With MACE-MPA-0 (machine-learned potential), we obtain for Pb4Be2S3Se3 (C2/m, #12) a volume per atom of 28 A^3/atom.
With r2SCAN meta-GGA, we obtain for tellurium trioxide (TeO3) (R-3c, #167) (at 4 GPa) a cell parameter a of 4.856 Å, a c-axis lattice parameter of 13.04 Å, a crystal density of 6.574 g/cm³, an average nearest-neighbor distance ⟨dNN⟩ of 1.906 Å, a d_min(O–first shell) of 1.906 Å and a maximum first-shell O–neighbour separation r_max of 1.906 Å. As measured, TeO3 (R-3c) at ambient pressure has a = 4.9, c = 13.02 Å (powder X-ray diffraction) and a density of 5.08 g/cm³ (288 to 298 K).
With MACE-MPA-0 (machine-learned potential), we obtain for Zr2NS (P63/mmc, #194) a bulk elastic modulus of 161 GPa.
Calculations on HfSi2GeO8 (Cmmm, #65) with r2SCAN meta-GGA yield a ΔHf of -2.8 eV per atom.
With r2SCAN meta-GGA, we obtain for CaMoAsO6 (P312, #149) a max. atomic spin moment ms of 0.589 μ_B.
Calculations on In5SnBiSb2Te (P1, #1) with MACE-MPA-0+D3(BJ) (machine-learned potential) yield a ΔHf of 0.0 eV per atom.
With DFT-LDA, we obtain for MgAuIn (F-43m, #216) (on the lattice of MgPtIn) a calculated E_gap of 0.0 eV.
With GAM, we obtain for Au2MgZnAs2 (P-4m2, #115) (remark: doubtful: it relaxed to a cell whose proportions differ from the given one's by over 8%) a volume per atom of 22 A^3/atom.
With DFT (PBEsol), we obtain for MgLaAuGa (F-43m, #216) a νH of 0.369, a longitudinal wave speed cL in a polycrystal of 3.488 km s⁻¹, a S-wave velocity of the polycrystalline material of 1.588 km s⁻¹ and an elastic Debye temperature θD of 190.1 K.
Calculations on Pb2Ge2SeTe3 (R-3m) with MACE-MPA-0 (machine-learned potential) yield a ΔHf of -0.3 eV per atom.
Calculations on BaCaMo2O8 (I-4, #82) with DD-RSH-CAM yield a calculated E_gap of 6.9 eV.
With r2SCAN meta-GGA, we obtain for lead bismuth oxybromide (PbBiO2Br) (I4mm, #107) a volume per atom of 21 A^3/atom.
Calculations on half-Heusler ErPdBi with r2SCAN meta-GGA (remark: without LO-TO splitting) yield an ω_max(Γ) of 134 cm-1.
Calculations on RbTaF6 (Fm-3m) (+2% uniaxial strain along [111]) with HSE06 hybrid DFT yield a calculated E_gap of 8.8 eV.
With Stillinger-Weber (force field), we obtain for ordered Cd0.5Zn0.5Te (Pmm2, #25) a lowest optical phonon frequency at Γ (imaginary shown as negative) of 31.86 cm-1.
Calculations on Ca2AgSb (Fm-3m, #225) with DFT (PBEsol) yield a bulk elastic modulus of 46 GPa.
With GAM, we obtain for V2Sn (I4/mmm, #139) (-1% biaxial strain in the (100) plane) a volume per atom of 16 A^3/atom.
Calculations on ordered MgS0.25Te0.75 (Amm2, #38) with HSE06 hybrid DFT yield a cell parameter a of 4.423 Å, a unit cell dimension b of 8.873 Å, a c-axis lattice parameter of 12.49 Å, a crystal density of 3.468 g/cm³, an average nearest-neighbor distance ⟨dNN⟩ of 2.632 Å and a mean bond length at the Te site for 4-fold coordination of 2.773 Å.
Calculations on hexagonal molybdenum ditelluride (-0.5% uniaxial strain along [1-100]) with r2SCAN0 yield a calculated smallest direct gap of 2.200 eV. As measured, unstrained MoTe2 (P63/mmc) has a smallest direct gap of 1.03 eV (room-temperature photoluminescence).
With r2SCAN meta-GGA, we obtain for Ba3LaY3O9 (R3, #146) (remark: doubtful: the cell and its end members may not have kept one structure) a Ba3Y4O9–Ba3La4O9 mixing energy (R3 endmembers as reference) of 4.119 meV/atom.
With r2SCAN meta-GGA, we obtain for Sc2O (P63mc) a lowest optical phonon frequency at Γ (imaginary shown as negative) of 35.84 cm-1.
With DFT (PBEsol), we obtain for In3Al2P2Sb3 (R3m) a lowest optical phonon frequency at Γ (imaginary shown as negative) of 25.67 cm-1.
Calculations on La3In2Ge (P-3m1) with HSE06 hybrid DFT (remark: without LO-TO splitting) yield an ω_max(Γ) of 143 cm-1.
Calculations on HfSnSi2O8 (I-4m2, #119) with SG4 yield an electron band mass of 0.42 m_e.